First-principles data

Formula; Space group; System; observed; Theory; Remark; Result
RhPdO2; R-3m; -1.6% uniaxial strain along [0001]; unstrained RhPdO2 (R-3m): a = 3.021, c = 18.083 Å (powder X-ray diffraction); r2SCAN meta-GGA; -; "lattice parameter along the a axis 3.061 Å; unit-cell edge length c 17.82 Å; density 8.314 g/cm3; average nearest-neighbor distance ⟨d_NN⟩ 1.991 Å; smallest first-neighbour distance of palladium 1.979 Å; first-shell Pd bond distance (max.) 1.979 Å"
Ge1 Hf1 Rh1; Pnma; -; -; r2SCAN meta-GGA; -; "lattice parameter along the a axis 6.547 Å; b lattice parameter 3.965 Å; unit-cell edge length c 7.557 Å; density 11.99 g/cm3; average nearest-neighbor distance ⟨d_NN⟩ 2.590 Å"
B-tantalum(V) oxide; -; ε_biax = +1% in the (100) plane; "Ta2O5 (C2/c): a = 12.785, b = 4.854, c = 5.528 Å (X-ray powder diffraction, on the paper's own axes); unstrained Ta2O5 (rhombic): density = 8.2 g/cm³"; HSE06 hybrid DFT; -; "lattice parameter along the a axis 12.75 Å; b lattice parameter 4.922 Å; unit-cell edge length c 5.595 Å; density 8.592 g/cm3; average nearest-neighbor distance ⟨d_NN⟩ 1.888 Å; smallest first-neighbour distance of oxygen 1.830 Å"
Al4 As3 Ga2 N3; P3m1; uniaxial strain ∥ [1-100]: +0.8%; -; GGA-PBEsol; -; "lattice parameter along the a axis 3.563 Å; unit-cell edge length c 17.82 Å; density 4.383 g/cm3; average nearest-neighbor distance ⟨d_NN⟩ 2.081 Å; smallest first-neighbour distance of arsenic 2.327 Å; first-shell As bond distance (max.) 2.467 Å"
ordered HgS0.6Se0.4; Cm; uniaxial strain ∥ [010]: +2.4%; -; r2SCAN meta-GGA; -; "lattice parameter along the a axis 14.15 Å; b lattice parameter 4.374 Å; unit-cell edge length c 10.41 Å; density 7.547 g/cm3; average nearest-neighbor distance ⟨d_NN⟩ 2.593 Å; smallest first-neighbour distance of mercury 2.567 Å"
Fe2 O6 Sr1; P-31m; -; -; GGA-PBEsol; not the ground state; "lattice parameter along the a axis 4.880 Å; unit-cell edge length c 5.393 Å; density 4.409 g/cm3; average nearest-neighbor distance ⟨d_NN⟩ 1.918 Å"
Cd4ZnS5; I-4m2; -1.6% biaxial strain in the (001) plane; -; r2SCAN meta-GGA; -; "lattice parameter along the a axis 4.007 Å; unit-cell edge length c 29.80 Å; density 4.687 g/cm3; average nearest-neighbor distance ⟨d_NN⟩ 2.481 Å; smallest first-neighbour distance of sulfur 2.363 Å; first-shell S bond distance (max.) 2.535 Å"
Bi1 Li2 O6 Ta1; R3; -; -; r2SCAN meta-GGA; -; "lattice parameter along the a axis 5.213 Å; unit-cell edge length c 14.03 Å; density 7.540 g/cm3; average nearest-neighbor distance ⟨d_NN⟩ 1.976 Å; smallest first-neighbour distance of tantalum 1.945 Å; first-shell Ta bond distance (max.) 2.037 Å"
β1-Cu3Al; Fm-3m; -; a = 5.84 Å (β1, unstable phase, about 300 C); r2SCAN meta-GGA; -; "lattice parameter along the a axis 5.784 Å; density 7.469 g/cm3; average nearest-neighbor distance ⟨d_NN⟩ 2.505 Å; smallest first-neighbour distance of aluminum 2.505 Å; first-shell Al bond distance (max.) 2.505 Å"
ordered W0.75Mo0.25Se1.5Te0.5; Pmm2; -; -; r2SCAN+D3(BJ); -; "lattice parameter along the a axis 3.359 Å; b lattice parameter 13.41 Å; unit-cell edge length c 5.811 Å; density 8.734 g/cm3; average nearest-neighbor distance ⟨d_NN⟩ 2.561 Å; smallest first-neighbour distance of selenium 2.522 Å"
fct CoPt; -; -; "a = 2.691, c = 3.684 Å (diffraction); CoPt (phase not stated): density = 15.7 g/cm³ (X-ray density)"; r2SCAN meta-GGA; -; "lattice parameter along the a axis 2.675 Å; unit-cell edge length c 3.729 Å; density 15.80 g/cm3; average nearest-neighbor distance ⟨d_NN⟩ 2.656 Å; smallest first-neighbour distance of cobalt 2.656 Å; first-shell Co bond distance (max.) 2.675 Å"
Al5 Co4 Cu1; R-3m; -; -; r2SCAN meta-GGA; -; "lattice parameter along the a axis 4.024 Å; unit-cell edge length c 24.74 Å; density 6.234 g/cm3; average nearest-neighbor distance ⟨d_NN⟩ 2.437 Å; smallest first-neighbour distance of cobalt 2.427 Å; first-shell Co bond distance (max.) 2.873 Å"
YScTi4Co2; Pm; at 10 GPa; -; r2SCAN meta-GGA; -; "lattice parameter along the a axis 5.779 Å; b lattice parameter 3.033 Å; unit-cell edge length c 7.557 Å; density 5.650 g/cm3; average nearest-neighbor distance ⟨d_NN⟩ 2.439 Å; smallest first-neighbour distance of titanium 2.369 Å"
Pt3CuAl4; Pmmm; -; -; r2SCAN meta-GGA; -; "lattice parameter along the a axis 3.342 Å; b lattice parameter 4.101 Å; unit-cell edge length c 8.194 Å; density 11.19 g/cm3; average nearest-neighbor distance ⟨d_NN⟩ 2.625 Å"
tristrontium aluminate; I4/mmm; -; -; r2SCAN meta-GGA; -; "lattice parameter along the a axis 3.751 Å; unit-cell edge length c 20.22 Å; density 4.821 g/cm3; average nearest-neighbor distance ⟨d_NN⟩ 2.038 Å; smallest first-neighbour distance of aluminum 1.796 Å; first-shell Al bond distance (max.) 1.911 Å"
SrCF; C2/m; -4.5% biaxial strain in the (001) plane; -; HSE06 hybrid DFT; -; "lattice parameter along the a axis 6.896 Å; b lattice parameter 3.927 Å; unit-cell edge length c 7.549 Å; density 3.870 g/cm3; average nearest-neighbor distance ⟨d_NN⟩ 2.051 Å; smallest first-neighbour distance of carbon 1.245 Å"